Computed values

Formula & Space group & System & experimental value & Theory & Remark & Result \\
\hline
ordered Ge0.25Si0.75 & P3m1 & [0001] axis strained uniaxially by -1.5% & - & GGA-PBEsol & - & elastic constant C33 210.2 GPa; elastic constant C44 45.94 GPa; energy relative to the unstrained cell 2.833 meV/atom; uniaxial stress, positive in tension -2.945 GPa; Poisson's ratio (Hill average) 0.235; longitudinal speed of sound in a polycrystal 7.300 km/s \\
WVCP & R3m & - & - & GGA-PBEsol & - & elastic Debye temperature 494.4 K \\
Al3P2As & P3m1 & - & - & rSCAN & - & calculated band gap 1.7 eV \\
NbNaO2 & P6_3/mmc & - & - & GGA-PBEsol & - & bulk modulus 159 GPa \\
BaClI & P4/nmm & - & - & PET-OMAD-S (machine-learned potential) & without LO-TO splitting & highest zone-center phonon frequency 183 cm⁻¹ \\
ordered Ge0.5Si0.5C & P-6m2 & [1-100] axis strained uniaxially by -3% & - & PBE+D3(BJ) & - & hole mass (harmonic mean over directions) 0.927 m_e; energy relative to the unstrained cell 17.34 meV/atom; uniaxial stress, positive in tension -12.32 GPa \\
Li2AgGe & F-43m & - & - & PET-OMAD-S (machine-learned potential) & - & formation energy -0.3 eV per atom \\
IrRu & P-6m2 & - & - & GGA-PBEsol & - & elastic constant C33 721.7 GPa; elastic constant C44 131.4 GPa; Poisson's ratio (Hill average) 0.289; longitudinal speed of sound in a polycrystal 5.893 km/s; transverse speed of sound in a polycrystal 3.209 km/s; elastic Debye temperature 445.4 K \\
alpha-Sn & Fd-3m & -1.2% biaxial strain in the (111) plane & unstrained Sn (Fd-3m): volume 34.19 Å³/atom (diffraction) & r²SCAN+rVV10 & - & volume 34 Å³ per atom \\
boron nitride & F-43m & - & - & PBE+D3(BJ) & - & mean electron effective mass 0.39 electron masses \\
CuIrNb2 & Pmm2 & lattice fixed to that of Mo2IrCu & - & r²SCAN & - & density of states within about 0.2 eV of the Fermi level 0.724 states/eV per atom; mean Fermi velocity 3.859 10⁵ m/s; Drude plasma energy (mean over directions) 5.214 eV; resistivity times mean free path, ρλ (mean over directions) 8.769 10⁻¹⁶ Ω m² \\
alpha-quartz silicon(IV) oxide & P3_121 & [0001] axis strained by +3.6%, remaining dimensions unchanged & - & PBEsol+D3 & - & energy relative to the unstrained cell 6.247 meV/atom; uniaxial stress, positive in tension 4.511 GPa \\
cubic boron monoarsenide & F-43m & at 6 GPa & BAs (F-43m) at ambient pressure: smallest direct gap 4.12 eV (298 K, ellipsometry) & GW (G0W0@PBEsol) & - & calculated smallest direct gap 4.163 eV \\
Bi3Y4As & Pm-3m & - & - & GGA-PBEsol & - & formation energy -1.1 eV per atom \\
NiSi2 & Fm-3m & - & volume 13.17 Å³/atom (diffraction) & GGA-PBEsol & - & volume 13 Å³ per atom \\
MoTiN & I4_1md & - & - & GGA-PBEsol & - & bulk modulus 200 GPa \\
antifluorite dilithium telluride & - & - & - & GGA-PBE & - & hole mass (harmonic mean over directions) 0.469 m_e \\
B1 lead monotelluride & - & (001) plane strained biaxially by +1% & - & GGA-PBEsol & - & lowest optical phonon at the zone centre (negative if imaginary) 30.41 cm⁻¹ \\
BaCu2Se2 & I4/mmm & -0.5% biaxial strain in the (001) plane & - & GGA-PBE & doubtful & hole mass (harmonic mean over directions) 0.280 m_e \\
AuMo3 & Fm-3m & - & - & EAM (force field) & - & volume 16 Å³ per atom \\
NaInSe2 & R-3m & at 1 GPa & - & PBE+D3 & - & calculated smallest direct gap 1.296 eV \\
CsCl-type AlIr & - & - & density 13.709 g/cm³ (X-ray), a = 2.987 Å & GGA-PBEsol & - & density 13.61 g/cm³; mean distance to the nearest neighbour 2.590 Å; lattice constant a 2.991 Å; mean distance from the Ir site to its 8 nearest neighbours 2.590 Å \\
TiCuAl & P3m1 & - & - & EAM (force field) & - & shear modulus (Hill average) 32.92 GPa; Young's modulus (Hill average) 87.94 GPa; elastic constant C11 148.0 GPa; elastic constant C12 70.15 GPa; elastic constant C13 52.33 GPa; elastic constant C33 157.9 GPa \\
InAg2Au & P3m1 & - & - & GGA-PBEsol & - & bulk modulus 107 GPa \\